As measured, AgIn5Te8 (P-42m) has a band gap of 1.11 eV (optical). DD-r²SCANH with spin-orbit coupling gives AgIn5Te8 (space group P-42m) a calculated band gap of 1.0 eV.
r²SCAN+rVV10 gives SnHfO₄ (space group P2/c, monoclinic) a calculated band gap of 4.2 eV.
HSE06 gives TiO(SO4) (space group C2/c) a calculated band gap of 4.3 eV.
Experimentally, Nb2Bi2BaO9 (I4/mmm) has a band gap of 3.3 eV (powder, UV-visible absorption edge). HSEsol gives Nb₂Bi₂BaO₉ (space group Cmc2₁, orthorhombic) a calculated band gap of 3.5 eV.
HSE06 gives Lu₂Ba₂O₅ (space group Ima2, orthorhombic) a calculated band gap of 3.8 eV.
DD-r²SCANH with spin-orbit coupling predicts that TiHf₃Pb₄O₁₂ (space group Pm, monoclinic) has a calculated band gap of 4.2 eV.
HSE06 gives TiZnF₆ (space group R-3, rhombohedral) a calculated band gap of 6.5 eV.
HSE06 gives SnCd₂GeP₄ (space group I-4, tetragonal) a calculated band gap of 1.5 eV.
HSE06 predicts that HgBiO₃ (space group R3, rhombohedral) has a calculated band gap of 1.6 eV.
DD-r²SCANH predicts that TmGaO3 (space group P63cm) (remark: 4f levels left out) has a calculated band gap of 5.9 eV.
Experiment gives Sr3SiO (Pnma) an optical gap of 0.84 eV (from a Tauc plot for a direct gap, at room temperature, by diffuse reflectance, on a pressed powder). PBE0 predicts that orthorhombic antiperovskite Sr₃SiO has a calculated band gap of 1.3 eV.
HSE06 gives Nb₃Ba₄O₁₂ (space group P6₃mc, hexagonal) a calculated band gap of 0.0 eV.
HSE06 predicts that Hf3ZrO8 (space group P1) has a calculated band gap of 5.5 eV.
HSE06 predicts that HgCu₂SiSe₃S (space group Cm, monoclinic) has a calculated band gap of 1.1 eV.
HSE06 gives MgHgSi2As4 (space group I-4) a calculated band gap of 1.5 eV.
DD-r²SCANH with spin-orbit coupling gives ReSr₂LiO₆ (space group I4/m, tetragonal) a calculated band gap of 4.0 eV.
r²SCAN+U gives double perovskite Sc₂MnNiO₆ a calculated band gap of 2.1 eV.
In experiments on SnO (P4/nmm), the band gap is 0.7 eV. r²SCAN+rVV10 gives SnO (space group Pca21) a calculated band gap of 1.9 eV.
PBEsol gives Heusler InCu₂Er (remark: 4f levels left out) a calculated band gap of 0.0 eV.
HSE06 gives BaY2ZnO5 (space group Pnma) a calculated band gap of 4.7 eV.
an optimally tuned hybrid with spin-orbit coupling predicts that Mg₃TeSe₂ (space group Immm, orthorhombic) has a calculated band gap of 2.1 eV.
an optimally tuned hybrid predicts that TiMgN₂ (space group R-3m, rhombohedral) has a calculated band gap of 1.1 eV.
HSE06 predicts that NdMoO4Br (space group P-1) (remark: 4f levels left out) has a calculated band gap of 3.0 eV.
As measured, ZnTe (P63mc) has a band gap of 2.3 eV (nanostructure, micro-photoluminescence of single nanowires at room temperature). HSE06 gives wurtzite ZnTe (space group P6₃mc, hexagonal) a calculated band gap of 2.3 eV.